Calculated properties

Calculations on BaZrPbO5 in C2/c with DFT (LDA) yield a calculated band gap of 1.13 eV.
With HISS, we obtain for Co4HfIn4Pt4Zr3 in P-43m, No. 215 (tetrahedral spin order) a calculated band gap of 0.00 eV.
Calculations on ordered NaSe0.5S0.5 in P63mc, No. 186 (biaxial ε_∥ = +1.6%, (10-10) plane) with DFT-PBEsol yield a harmonic average of the effective mass of holes over crystal directions of 0.623 m_e, a strain-induced change in total energy of 1.328 meV/atom and an average of the two in-plane principal stresses (tension taken as positive) of 0.697 GPa.
Calculations on pyrite-type O2Si with vdW-DF3-opt1 yield a calculated band gap of 4.40 eV. In experiments on O2Si (quartz, P3121), the band gap is 9.0 eV (approximate).
Calculations on AlAsInSb in P3m1, No. 156 with hybrid DFT (HSE06) yield a calculated minimum vertical band gap of 0.630 eV and a harmonic average of the effective mass of holes over crystal directions of 0.159 m_e.
Calculations on Cl4GaHg in P-1, No. 2 with TASK yield a calculated band gap of 3.81 eV.
With HSE12s, we obtain for Ac2FeNaSe6 in Fm-3m, No. 225 a calculated band gap of 0.00 eV.
With DFT (r2SCAN), we obtain for ZnTe in P6422 (at 2 GPa) a harmonic average of the effective mass of holes over crystal directions of 0.287 m_e. As measured, ZnTe (F-43m) at ambient pressure has a hole mass of 0.6 m_e (300 K).
Calculations on Co2FeNb2 in Immm, No. 71 with DFT (r2SCAN) (remark: doubtful: it includes the strain energy of another functional's geometry) yield a formation energy from the elements of 0.05 eV/atom.
With MACE-MPA-0+D3(BJ) (machine-learned potential), we obtain for Mg4O7Zn3 in R-3m, No. 166 (ordered R-3m structure with 43% unlike-atom pairs) a ΔE relative to the R-3m ordered structure (14% unlike pairs) of -2.157 meV/atom.
Calculations on Nb5Mo4 in P-3m1 with PET-OMat-S (machine-learned potential) yield a frequency of the lowest Γ-point optical mode (negative values denote imaginary frequencies) of 120.6 cm^-1.
With rev-vdW-DF2, we obtain for MoS3 in Pnma (+2.4% biaxial strain in the (001) plane) a harmonic average of the effective mass of holes over crystal directions of 1.061 m_e, a strain-induced change in total energy of 4.566 meV/atom and an average of the two in-plane principal stresses (tension taken as positive) of 1.385 GPa.
With hybrid DFT (HSE06), we obtain for cubic Hf3N4 (uniaxial strain ε = +2.4% along [111]) (remark: doubtful) a strain-induced change in total energy of 5.302 meV/atom.
With HSE06+D3, we obtain for C6H16CoN10O8 in P-1 (+2.4% biaxial strain in the (001) plane) a magnetic moment of 0.07 μB/atom.
Calculations on C4H8N3O4As in P1, No. 1 (at the lattice parameters of C4H8N3O4P) with HSE06+D3 yield a calculated minimum vertical band gap of 4.699 eV.
Calculations on RbBeAs in P63/mmc (on the lattice of RbBeP) with hybrid DFT (HSE06) yield a mean nearest-neighbour distance of 2.611 angstrom and a mean distance between the arsenic site and the 3 closest atoms of 2.167 angstrom.
With MN12-SX, we obtain for Mg3Nb6O11 in P-3m1, No. 164 a calculated minimum vertical band gap of 1.832 eV.
With DFT (LDA), we obtain for CdSb2 in P-3m1, No. 164 (remark: doubtful: it includes the strain energy of another functional's geometry) a ΔE relative to I4122 of 30.46 meV/atom.
With rev-vdW-DF2, we obtain for S5Sn3Te in P31m, No. 157 (remark: without LO-TO splitting) a highest optical phonon frequency at Γ of 307 cm^-1.
Calculations on LiS3Ta in Pnma, No. 62 (biaxial ε_∥ = +2%, (010) plane) with CAM-B3LYP yield a calculated band gap of 4.32 eV.
Calculations on BiO6SbSr2 in R-3, No. 148 (under an applied pressure of 4 GPa) with N12 yield a CBM effective mass of 0.49 m_e.
Calculations on LaAuO2 in P2/c with MACE-MPA-0+D3(BJ) (machine-learned potential) yield a volume per atom of 18.0 A^3/atom.
Calculations on HfSe2SnTe2 in P3m1, No. 156 (at the lattice parameters of HfTiSe2Te2) with HSE06+D3(BJ) yield a calculated band gap of 0.00 eV.
With DFT (r2SCAN), we obtain for Cd7MgSeTe7 in R3m, No. 160 a CBM effective mass of 0.12 m_e.
Calculations on CO2 in Pnma (at 1 GPa) with rev-vdW-DF2 (remark: doubtful: the pseudopotential, basis or grid may have caused an error) yield a frequency of the lowest Γ-point optical mode (negative values denote imaginary frequencies) of 161.4 cm^-1.
Calculations on AsCl3Zn3 in Pm, No. 6 with DFT (LDA) yield a CBM effective mass of 0.20 m_e.
Calculations on Mn2AlB2 MAB phase in Cmmm (-1.2% biaxial strain in the (001) plane) with r²SCAN+rVV10 yield a calculated band gap of 0.00 eV. Experiment gives unstrained Mn2AlB2 (Cmmm) a band gap of 0 eV (metallic, no gap).
With evGW0@PBEsol, we obtain for C6HI2N3O6 in C2, No. 5 (under an applied pressure of 1.5 GPa) a calculated band gap of 4.19 eV.
With DFT (r2SCAN), we obtain for MoVS3Se in Pm (on the lattice of HfVS3Se) a calculated band gap of 0.00 eV.
With hybrid DFT (HSE06), we obtain for Hg4Mg2Te7Zn in R3m, No. 160 a calculated minimum vertical band gap of 0.646 eV.
With PET-MAD-S 1.6 (machine-learned potential), we obtain for GeIn2 in Fm-3m, No. 225 a volume per atom of 26.5 A^3/atom.
With r²SCAN+D3(BJ), we obtain for C18H10Cl2O2S2 in P-1, No. 2 (-3.6% [100] uniaxial strain, lateral dimensions fixed) (remark: doubtful) a harmonic average of the effective mass of holes over crystal directions of 7.127 m_e.